Simulation summary

compound  symmetry  theory  volume [Å³/atom]  experiment
Pd(O2)F2  P-1  r2SCAN+rVV10  12.2  -
Cu3Au-type Pt$_3$Ti  -  r2SCAN  15.1  volume = 14.80 Å³/atom (diffraction)
RuNiCa$_2$O$_6$  C2/m  r2SCAN+U  11.3  -
FeBa$_3$O$_5$  Pnma  r2SCAN+U  17.6  -
monoclinic Cu2SiS3  Cc  r2SCAN  17.4  -
BaTb2NiO5  #71  r2SCAN+U  13.8  volume = 13.90 Å³/atom (diffraction)
FeMgP$_2$O$_7$  P$\bar{1}$  r2SCAN+U  11.0  -
AgZn3GaS5  P1  r2SCAN  20.4  -
tolbachite (CuCl$_2$)  C2/m  r2SCAN+rVV10  21.2  volume = 21.92 Å³/atom (diffraction)
NdN  Fm$\bar{3}$m  r2SCAN  17.1  volume = 16.58 Å³/atom (diffraction)
In$_7$Te$_{10}$  R32  r2SCAN+rVV10  36.3  volume = 35.52 Å³/atom (diffraction)
YNi2B2C  I4/mmm  r2SCAN  10.7  -
FeAlB$_2$O$_6$  R$\bar{3}$  r2SCAN+U  8.5  -
MoMgLa$_2$O$_6$  P$\bar{1}$  r2SCAN+U  12.7  -
UB$_4$H$_{16}$  Cmcm  r2SCAN+rVV10  8.5  -
LiTcO$_4$·3H$_2$O  P6$_3$mc  r2SCAN+rVV10  9.3  -
Zn4Si2O7(OH)2·H2O  Imm2  r2SCAN  11.5  volume = 11.48 Å³/atom (diffraction)
TlSb4F13  I-4  r2SCAN  16.7  volume = 16.99 Å³/atom (295 K, diffraction)
Ge-I  -  r2SCAN  22.8  volume = 22.64 Å³/atom (298 K, diffraction)
Ca3Ga3NbSi2O14  P321  r2SCAN  12.3  -
SiO2  R-3  r2SCAN  17.9  SiO2 (P3221): volume = 12.56 Å³/atom (298 K, diffraction)
α-ZrS$_2$O$_8$  -  r2SCAN  11.8  volume = 11.60 Å³/atom (diffraction)
orthorhombic Ga$_2$Se$_3$  -  r2SCAN+rVV10  24.6  Ga2Se3 (Cc): volume = 24.56 Å³/atom (diffraction)
Fe$_3$K$_4$F$_{12}$  C2/m  r2SCAN+U  14.0  Fe3K4F12 (R-3m): volume = 14.18 Å³/atom (296 K, diffraction)
Bi$_4$As$_2$S$_3$  P$\bar{3}$m1  r2SCAN+rVV10  26.4  -
Li3VO4  Pmn21  r2SCAN  10.5  volume = 10.65 Å³/atom (diffraction)
WTiO$_4$  Cmmm  r2SCAN+U  11.0  -
CrGeSbO$_6$  P4$_2$nm  r2SCAN+U  10.3  -
CuLuS$_2$  P3m1  r2SCAN  19.4  CuLuS2 (Pnma): volume = 20.06 Å³/atom (diffraction)
AgAlSe$_2$O$_8$  C2/m  r2SCAN  13.0  -
BiTi$_2$  I4/mmm  r2SCAN  21.6  -
ZnAs2O4  P21/c  r2SCAN+rVV10  14.1  volume = 14.33 Å³/atom (diffraction)